crystal, space group, system, method, remark, result, experiment
Cd₂STe, "R3m, rhombohedral", -, DFT (PBEsol), -, calculated E_LUMO − E_HOMO 0.000 eV, -
SnPb₄S₄Se, "Imm2, orthorhombic", "(010) surface plane, 8.9 Å thick film", hybrid DFT (HSE06), -, calculated Eg (direct) 1.208 eV, -
SnNi₂Pd, "P4/mmm, tetragonal", -, rVV10, doubtful: it includes the strain energy of another functional's geometry, heat of formation -0.19 eV atom⁻¹, -
ZrHf₄S₉Se, "P3m1, trigonal", "neutral interstitial Hf, 60-site supercell", rMS-RPBEl, doubtful, total magnetization of the cell 0.490 μB; largest atomic spin magnetic moment 0.047 μB, -
Sc₄Y₃N₇, "Immm, orthorhombic", "C-on-N substitution (site 3 of 4), site fraction 1/14", r²SCAN+D3(BJ), -, calculated E_LUMO − E_HOMO 0.000 eV, -
BiSn₃LiTe₅, -, "(11-20)-oriented slab, approximately 9 Å thick, indexed in the ordered unit cell, with Pb on the outermost Sn sites", DFT (PBEsol), -, CBM depth below vacuum 3.89 eV, -
stannite ZnCu₂GeSe₄, -, "Ti-on-Ge substitution, site fraction 1/4", SOGGA11-X, -, calculated largest gap near EF 2.959 eV; calculated E_LUMO − E_HOMO 2.959 eV, "undoped ZnCu2GeSe4 (I-4): band gap = 1.38 eV (powder, diffuse reflectance)"
6H-BaFeO3, P63/mmc, "Mn substituting for Fe (site 2 of 2), 1 in 6", hybrid DFT (HSE06), doubtful: it includes the strain energy of another functional's geometry, substitution energy E_sub -2.00 eV, -
CdIn2O4, I41/amd, "Te substituting for Cd, 1 in 4", DFT (r2SCAN), -, total magnetization of the cell 0.000 μB; largest atomic spin magnetic moment 0.000 μB, -
Al₄RhY₂Ge₂, "I4/mmm, tetragonal", -, DFT (r2SCAN), -, length of lattice vector a 4.187 Å; unit cell dimension c 19.59 Å; theoretical density 5.164 g/cm3; nearest-neighbor distance averaged over all atoms 2.663 Å; minimum interatomic distance 2.484 Å, -
W₄Nb, "C2/m, monoclinic", "(100) surface plane, 19.4 Å thick film", BEEF-vdW, -, calculated VBM–CBM gap 0.00 eV, -
NbHf₄CN₄, "Cm, monoclinic", "neutral O interstitial, 30-site supercell", hybrid DFT (HSE06), -, "near-Fermi-level density of states (DOS, window half-width ≈ 0.4 eV) 0.214 states/eV per atom", -